Calculated properties

We ran PBE+D3(BJ) on magnesium diiodide (MgI2) in P6_3mc and found that its volume is 33.5 Å³/atom. Experimentally, MgI2 (P-3m1) has a volume of 34.18 Å³/atom (150 K, diffraction). We ran PET-OMAD-S (machine-learned potential) on CdZnSSe in R3m and found that its elastic constant C44 is 18.43 GPa. When YSc2InN4 in R3m is calculated with PET-MAD-S 1.6+D3(BJ) (machine-learned potential), the lowest optical phonon at the zone centre (negative if imaginary) is 108.7 cm⁻¹. We ran PET-MAD-S 1.6 (machine-learned potential) on AuAlSn2 in P-3m1 (remark: without LO-TO splitting) and found that its highest zone-center phonon frequency is 286 cm-1. When InCu7O4 in P2/m is calculated with SevenNet-l3i5 (machine-learned potential), the formation energy is -0.46 eV/atom. When Ge3Si2 in R3m is calculated with MACE-MPA-0 (machine-learned potential), the lowest optical phonon at the zone centre (negative if imaginary) is 53.05 cm⁻¹. When RuAgCuIn in Pmmm is calculated with SevenNet-0 (machine-learned potential), the lowest optical phonon at the zone centre (negative if imaginary) is 99.44 cm⁻¹. We ran EAM (force field) on AlAg in Pm-3m and found that its volume is 17.9 Å³/atom. As measured, AlAg (R-3m) has a volume of 17.18 Å³/atom (diffraction). When rock-salt CaS in Fm-3m is calculated with PBE, the static dielectric constant is 12.1. In the lab, it shows a static permittivity of 9.3. When HgMn3S2Te2 in P3m1 is calculated with PBEsol, the density is 5.448 g/cm³, the mean distance to the nearest neighbour is 2.499 Å, the lattice constant a is 4.181 Å, the lattice constant c is 13.79 Å and the mean distance from the Mn site to its 4 nearest neighbours is 2.548 Å. We ran MACE-MPA-0 (machine-learned potential) on InBP2 in R3m and found that its lowest optical phonon at the zone centre (negative if imaginary) is 83.06 cm⁻¹. We ran MACE-MPA-0 (machine-learned potential) on CoPdNi in P3m1 and found that its elastic constant C44 is 82.41 GPa, its Poisson's ratio (Hill average) is 0.299, its longitudinal speed of sound in a polycrystal is 5.581 km/s, its transverse speed of sound in a polycrystal is 2.990 km/s and its elastic Debye temperature is 426.5 K. When tungsten sulfide selenide (WSeS) in P-6m2 is calculated with PBE+D3(BJ), the lattice constant a is 3.215 Å, the lattice constant c is 24.94 Å, the density is 8.771 g/cm³, the mean distance to the nearest neighbour is 2.462 Å, the shortest distance from S to its first shell of neighbours is 2.413 Å and the longest distance from S to its first shell of neighbours is 2.420 Å. When Pb3Si5 in Pmm2 (+2% biaxial strain in the (001) plane, other dimensions held) is calculated with PBE, the density of states within about 0.2 eV of the Fermi level is 0.235 states/eV per atom, the energy relative to the unstrained cell is 7.097 meV/atom and the mean in-plane stress, positive in tension is 2.007 GPa. When SnSi3 in P-4m2 is calculated with PBE, the volume is 23.9 Å³/atom. When niobium metal (Nb) is calculated with r2SCAN+SOC, the density of states within about 0.2 eV of the Fermi level is 1.446 states/eV per atom and the mean Fermi velocity is 5.825 10⁵ m/s. We ran r²SCAN on Mg5ZnO6 in P31m and found that its mean electron effective mass is 0.35 m_e. We ran PBEsol on CaSrHf2O6 in P4/mmm and found that its volume is 13.8 Å³/atom. We ran PET-OMat-S (machine-learned potential) on Cs3TaO8 in I-42m (-1.5% biaxial strain in the (110) plane) and found that its energy relative to the unstrained cell is 0.774 meV/atom and its mean in-plane stress, positive in tension is -0.426 GPa. We ran PET-OMat-S (machine-learned potential) on SrAg2BiP in I4mm (remark: without LO-TO splitting) and found that its highest zone-center phonon frequency is 175 cm-1. We ran PBE on BaCdSbF in P4/nmm (remark: doubtful: it includes the strain energy of another functional's geometry) and found that its formation energy is -1.90 eV/atom. When KLaNb2O6 in P4/mmm (+3.6% shear strain between [001] and [100]) is calculated with PBEsol, the density of states within about 0.2 eV of the Fermi level is 0.287 states/eV per atom. We ran HSE06 on SnGeSb4Te8 in R-3m and found that its calculated band gap is 0.38 eV. When β-quartz silicon dioxide (+0.5% uniaxial strain along [1-100]) is calculated with PBE, the mean electron effective mass is 0.52 m_e. When SiO2 (amorphous) is measured, the electron mass is 0.5 m_e (film, tunnelling effective mass, thermally grown thin oxide, Fowler-Nordheim tunnelling). We ran PBE on SrAuBi in P6_3/mmc (+0.5% biaxial strain in the (10-10) plane) and found that its lowest optical phonon at the zone centre (negative if imaginary) is -26.00 cm⁻¹. We ran GW (G0W0 from PBE) on hafnium zirconate (HfZrO4) in Pmmn and found that its calculated smallest direct gap is 5.789 eV. When Li2NbO2 in C2/m is calculated with PBEsol, the density is 5.219 g/cm³, the mean distance to the nearest neighbour is 1.908 Å, the lattice constant a is 5.101 Å, the lattice constant b is 2.945 Å, the lattice constant c is 5.878 Å and the β of the conventional cell is 90.07 °. When ScInN2 in C2/m (+1.6% biaxial strain in the (001) plane) is calculated with PBE, the longest distance from Sc to its first shell of neighbours is 2.338 Å and the strain normal to the (001) plane is -1.229 %. When ZrTiN2 in P4/mmm is calculated with PBE, the formation energy is -1.69 eV/atom. We ran GW (G0W0 from PBEsol) on Ga2SeS in P-6m2 and found that its calculated band gap is 2.01 eV. When BiSbTe3 in C2 is calculated with PBE, the volume is 35.7 Å³/atom. We ran Buckingham (force field) on anatase titania in I4_1/amd (+2% biaxial strain in the (001) plane, other dimensions held) (remark: without LO-TO splitting) and found that its highest zone-center phonon frequency is 738 cm-1. When unstrained TiO2 (anatase, I41/amd) is measured, the highest zone-centre phonon is 639 cm⁻¹ (powder, Raman).